Calculated properties

With DFT-r2SCAN, we obtain for Al3As2N [Cmc2_1] a volume of 17.6 Å^3/atom.
With vdW-DF-cx, we obtain for Sr2CdI6 [P-31m] (at 1.5 GPa) a volume of 38.2 Å^3/atom.
With r²SCAN+D3(BJ), we obtain for TiW3S6Te2 [P3m1] a volume of 20.0 Å^3/atom.
Calculations on L11 PtPd [R-3m] with DFT-PBEsol yield a volume of 14.7 Å^3/atom.
Calculations on ScPd4AlGa2 [P4/mmm] with DFT-r2SCAN yield a volume of 15.1 Å^3/atom.
In experiments on unstrained V3B4 (Immm), the volume is 8.52 Å³/atom (diffraction). Calculations on V3B4 [Immm] (uniaxially strained by +2% along [100]) with DFT (LDA) yield a volume of 8.3 Å^3/atom.
Calculations on BeAg2I3Br [Cm] with DFT-PBEsol yield a volume of 32.2 Å^3/atom.
With r²SCAN+D3(BJ)-ATM, we obtain for MgNbPt2 [P4/mmm] a volume of 15.7 Å^3/atom.
With mBEEF, we obtain for SrPdF6 [Fm-3m] (biaxially strained by +3% in the (001) plane) a volume of 21.1 Å^3/atom.
With DFT-r2SCAN, we obtain for SrMoF6 [P312] (+1.6% biaxial strain in the (11-20) plane) a volume of 17.0 Å^3/atom.
With DFT-r2SCAN, we obtain for RuPd [R-3m] a volume of 14.1 Å^3/atom.
Calculations on Al2AsSb [R-3m] with PET-OMAD-S (machine-learned potential) yield a volume of 20.4 Å^3/atom.